La<sub>2</sub>NiO<sub>4</sub> [Fmmm], (110) in-plane biaxial strain of +2.4% by DFT (PBEsol) => largest single-site spin moment (m<sub>max</sub>) 1.137 Bohr magnetons, strain energy E<sub>s</sub> 10.02 meV per atom, mean in-plane stress (negative in compression) 5.190 GPa [expt.: unstrained La2NiO4 (P42/ncm): ordered moment = 1.7 μB (for Ni, roughly)]
goethite (HFeO<sub>2</sub>) [Pnma] by r2SCAN meta-GGA => largest single-site spin moment (m<sub>max</sub>) 3.734 Bohr magnetons [expt.: ordered moment = 4 μB (α (goethite), for Fe)]
NaLiCr3O7 [Pm] by PBE+U => largest single-site spin moment (m<sub>max</sub>) 2.840 Bohr magnetons
FeMnF4 [Cmmm] by DFT (PBE) => largest single-site spin moment (m<sub>max</sub>) 4.140 Bohr magnetons
Cr2Sn2O7 [I41/amd] by PBE+U => largest single-site spin moment (m<sub>max</sub>) 3.100 Bohr magnetons
Li<sub>3</sub>Mn<sub>3</sub>SbO<sub>8</sub> [C2/m], (001) in-plane biaxial strain of +3.6% by DFT (PBEsol) => largest single-site spin moment (m<sub>max</sub>) 4.331 Bohr magnetons, strain energy E<sub>s</sub> 13.20 meV per atom, mean in-plane stress (negative in compression) 5.518 GPa
NiIBr, 2D slab, biaxial in-plane strain ε = +4% by PBEsol+U => largest single-site spin moment (m<sub>max</sub>) 1.490 Bohr magnetons
LuFe<sub>2</sub>O<sub>4</sub> [R-3m], antiferromagnetic order between adjacent (10-10) planes by optB88-vdW => largest single-site spin moment (m<sub>max</sub>) 3.495 Bohr magnetons
WMn<sub>22</sub>B<sub>6</sub> [F-43m] by DFT (PBE) => largest single-site spin moment (m<sub>max</sub>) 2.620 Bohr magnetons
La<sub>2</sub>MnSi<sub>2</sub> [Pbam] by DFT (PBE) => largest single-site spin moment (m<sub>max</sub>) 3.600 Bohr magnetons
CoMnV<sub>2</sub>O<sub>7</sub> [C2], under uniaxial strain of -1.5% in the [010] direction by DFT (PBEsol) => largest single-site spin moment (m<sub>max</sub>) 3.558 Bohr magnetons, strain energy E<sub>s</sub> 0.609 meV per atom, axial stress under uniaxial loading (tensile positive) -1.020 GPa
LiMnAs [P4/nmm], -0.5% biaxial strain in the (001) plane by rSCAN => largest single-site spin moment (m<sub>max</sub>) 4.062 Bohr magnetons, strain energy E<sub>s</sub> 0.359 meV per atom, mean in-plane stress (negative in compression) -0.564 GPa [expt.: LiMnAs (P4/nmm): ordered moment = 3.72 μB (for Mn, at 1.6 K, by neutron diffraction, on a powder)]